DFT results

At the r2SCAN level, trigonal InGaP2 (space group P3m1, trigonal) shows a computed band gap Eg of 1.03 eV. Experiment gives Ga0.5In0.5P (alloy, F-43m) a band gap of 1.9 eV (298 K, direct, random alloy (disordered Ga/In)).
According to HSE06+D3, hexagonal GaTe (space group P63/mmc) (-2.4% uniaxial strain along [1-100]) has a computed band gap Eg of 0.92 eV. Experimentally, GaTe (P63/mmc) has a smallest direct gap of 1.45 eV (film, optical transmission).